ScAlN2 (P4/mmm, no. 123) (+0.8% biaxial strain in the (001) plane) was studied in DFT (PBEsol) (remark: without LO-TO splitting), where its highest zone-center phonon frequency equals 636 cm⁻¹.

Ga4NP2Bi (R3m, no. 160) was studied in HSE06 hybrid DFT, where its density of states within about 0.2 eV of the Fermi level equals 0.149 states/eV per atom.

Within DFT (PBEsol), fluorite-type nickel disilicide is found to have a density of states within about 0.2 eV of the Fermi level of 0.298 states/eV per atom, a mean Fermi velocity of 6.564 10⁵ m/s, a Drude plasma energy (mean over directions) of 5.486 eV and a resistivity times mean free path, ρλ (mean over directions) of 13.10 10⁻¹⁶ Ω m². In the lab, NiSi2 (Fm-3m) shows a plasma energy of 4.6 eV.

Al2PBi (I-42d, no. 122) was studied in mBEEF, where its hole mass (harmonic mean over directions) equals 0.265 m_e.

Within HSE06 hybrid DFT, Mg2Cd5Te7 (R3m) is found to have a theoretical band gap of 1.8 eV.

Within HSE06 hybrid DFT, BaMg2Sb2O8 (R-3, no. 148) (on the lattice of BaMg2As2O8) is found to have a theoretical band gap of 4.1 eV.

Mg2AsCl (P4/mmm, no. 123) was studied in DFT (PBEsol), where its formation energy equals -0.9 eV per atom.

MgLaZnIn (F-43m, no. 216) was studied in AM05, where its volume equals 24 Å³ per atom.

Within DFT (PBEsol), Al2CO (I-42d) is found to have a bulk modulus of 160 GPa.

Within DFT (PBEsol), Y4GaN5 (Immm, no. 71) is found to have a volume of 13 Å³ per atom.

Au2Ag3In (P-6m2, no. 187) was studied in HSE06 hybrid DFT, where its formation energy equals 0.0 eV per atom.

niobium gallium carbide (Nb2GaC) (R3m, no. 160) was studied in rev-vdW-DF2, where its density of states within about 0.2 eV of the Fermi level equals 0.400 states/eV per atom and its mean Fermi velocity equals 4.680 10⁵ m/s.

SnPtS2Se2 (P-3m1) (+2% biaxial strain in the (0001) plane, other dimensions held) was studied in r2SCAN+D3(BJ), where its mean distance to the nearest neighbour equals 2.562 Å, its shortest distance from Pt to its first shell of neighbours equals 2.522 Å and its longest distance from Pt to its first shell of neighbours equals 2.522 Å.

NbSi2C3 (I-4m2, no. 119) was studied in PET-OMAD-S (machine-learned potential), where its shear modulus (Hill average) equals 73.27 GPa, its Young's modulus (Hill average) equals 196.2 GPa, its elastic constant C11 equals 370.5 GPa, its elastic constant C12 equals 71.40 GPa, its elastic constant C13 equals 152.8 GPa and its elastic constant C33 equals 334.9 GPa.

Within BLYP, Sr3In2SnGe (Imm2, no. 44) is found to have a formation energy of -0.6 eV per atom.

Ni5Pb (R32) was studied in DFT (PBEsol), where its density of states within about 0.2 eV of the Fermi level equals 1.414 states/eV per atom, its spin polarisation near the Fermi level equals -22.45 % and its largest spin moment on one atom equals 0.170 μB.

Pt6Te3Se (R3, no. 146) was studied in rev-vdW-DF2, where its formation energy equals -0.1 eV per atom.

AgTi4 (I4/mmm) (on the lattice of AgAl4) was studied in r2SCAN meta-GGA (remark: without LO-TO splitting), where its highest zone-center phonon frequency equals 276 cm⁻¹.

Y2MnFe3Al4C2 (Fmmm, no. 69) was studied in AM05 (remark: doubtful: it includes the strain energy of another functional's geometry), where its energy of mixing from YMn2Al2C and YFe2Al2C in the P4/mmm structure equals 1.359 meV/atom.

CsLiS (P4/nmm) was studied in r2SCAN meta-GGA, where its volume equals 26 Å³ per atom.

Within r2SCAN+rVV10, WNi4Al3 (I4/mmm, no. 139) is found to have a volume of 12 Å³ per atom.

Within PET-OMAD-S (machine-learned potential), K2Na2SSe (P4mm, no. 99) is found to have a volume of 27 Å³ per atom.

Within PET-OMat-S (machine-learned potential), Sc6CuP2 (P-62m, no. 189) is found to have a lowest optical phonon at the zone centre (negative if imaginary) of 106.5 cm⁻¹.

Cu3Ga (Fm-3m, no. 225) was studied in r2SCAN-L, where its density of states within about 0.2 eV of the Fermi level equals 0.271 states/eV per atom and its mean Fermi velocity equals 11.68 10⁵ m/s.